PBEsol gives CaAl2Si2-type Mg2BaAs2 a ρ of 4.211 g/cm3, a nearest-neighbor distance averaged over all atoms of 2.824 Å, a unit-cell edge length a of 4.466 Å, a lattice constant c of 7.665 Å and a mean bond length between the Mg site and its 4 nearest neighbours of 2.705 Å.
PBE0@PBE predicts that CsSbF6 in No. 148 (at the lattice parameters of CsBrF6) has a calculated Eg^dir of 8.448 eV.
PBEsol gives BiTlTeSe in No. 12 a volume per atom of 31.0 Å³/atom.
r2SCAN gives AuPt in No. 123 an electronic DOS in a window of about ±0.2 eV centered on the Fermi energy of 0.681 states/eV per atom, an avg. Fermi velocity vF of 5.769 10⁵ m/s, an arithmetic mean of the Voigt and Reuss shear moduli of 32.90 GPa, a Young's modulus E in the Hill approximation of 93.72 GPa, an elastic stiffness coefficient c11 of 294.5 GPa and an elastic stiffness coefficient c12 of 158.7 GPa.
PBEsol gives rock-salt TaC in No. 225 (8 GPa) an elastic stiffness coefficient c44 of 187.9 GPa, a Poisson's ratio from the Hill-averaged bulk and shear moduli of 0.237, an isotropic aggregate VP of 6.852 km s⁻¹, a polycrystalline transverse sound velocity of 4.021 km s⁻¹ and a Debye characteristic temperature from elastic data of 602.4 K. Experimentally, TaC (B1, Fm-3m) at ambient pressure has a C44 of 190 GPa (single crystal, neutron data). Experimentally, TaC (Fm-3m) at ambient pressure has a Poisson's ratio of 0.24 (experiment of Brown et al. 1966). Experimentally, TaC (rock salt, Fm-3m) at ambient pressure has a Debye temperature of 590 K (powder, calorimetric, specific heat).
r2SCAN gives CoRuSi2 in No. 123 a unit-cell edge length a of 2.878 Å, a lattice constant c of 5.520 Å, a ρ of 7.853 g/cm3 and a nearest-neighbor distance averaged over all atoms of 2.433 Å.
PBEsol predicts that ordered Ta0.25Nb0.75P in No. 5 has an enthalpy of formation of -1.08 eV per atom.
PBE predicts that BaS3 in No. 113 ((110) in-plane biaxial strain of -3%) has a calculated Eg^dir of 1.236 eV. Experimentally, BaS3 (P-421m) has an optical gap of 2.6 eV (give or take 0.1, at room temperature, from a Tauc plot of transmittance, on a polycrystalline film).
PBEsol predicts that Al3Ag in No. 139 has an in-plane ρλ product of 6.462 10⁻¹⁶ Ω m² and a product of resistivity and electron mean free path along the c direction of 7.278 10⁻¹⁶ Ω m².
GW (G₀W₀@PBE) predicts that antifluorite Li2S in No. 225 (20 GPa) has a calculated Eg^dir of 6.902 eV.
r2SCAN predicts that MoIr3 in P-6m2 has an electron-phonon resistivity at 300 K of 14.9 uOhm cm.
PBEsol predicts that ScInN2 in P-4m2 (+1.2% uniaxial strain along [001]) has a lowest optical phonon frequency at Γ (imaginary shown as negative) of 157.2 1/cm, a directionally averaged lattice thermal conductivity κL at 300 K of 54.97 W/m-K, a 300 K lattice thermal conductivity (LTC) transverse to the c axis of 64.06 W/m-K, a c-axis component of the lattice thermal conductivity tensor at 300 K of 36.78 W/m-K and an average lattice thermal conductivity of the isotopically pure crystal at 300 K of 55.26 W/m-K.
LDA (VWN) gives InAlN2 in R-3m (+3.38% shear strain between [1-100] and [0001]) (remark: doubtful) a harmonic mean of the directional hole effective masses of 0.682 mₑ.
PBEsol gives W3V in No. 225 a volume per atom of 15.0 Å³/atom.
PBE gives MgO (4.5 GPa) an elastic stiffness coefficient c44 of 148.2 GPa, a Poisson's ratio from the Hill-averaged bulk and shear moduli of 0.195, an isotropic aggregate VP of 9.805 km s⁻¹, a polycrystalline transverse sound velocity of 6.034 km s⁻¹ and a Debye characteristic temperature from elastic data of 942.7 K. In experiments on MgO (cubic, Fm-3m) at ambient pressure, the C44 is 155.8 GPa (single crystal, 298 K). In experiments on MgO (periclase, Fm-3m) at ambient pressure, the transverse speed of sound is 6.041 km/s (single crystal, 298 K, isotropic average from single-crystal data) and the Debye temperature is 941 K (single crystal, 298 K, from elastic constants). In experiments on MgO (rock salt, Fm-3m) at ambient pressure, the Poisson's ratio is 0.182 (298 K, Hill average of single-crystal elastic constants, ultrasonic pulse) and the longitudinal speed of sound is 9.7 km/s (polycrystal).
PET-OMAD-S (machine-learned potential) gives defect chalcopyrite Ga2ZnTe4 in No. 82 a bulk modulus of 33 GPa. Experiment gives Ga2ZnTe4 (alloy, I-42m) a bulk modulus of 39.8 GPa (295 K, diamond-anvil X-ray diffraction to 12.1 GPa).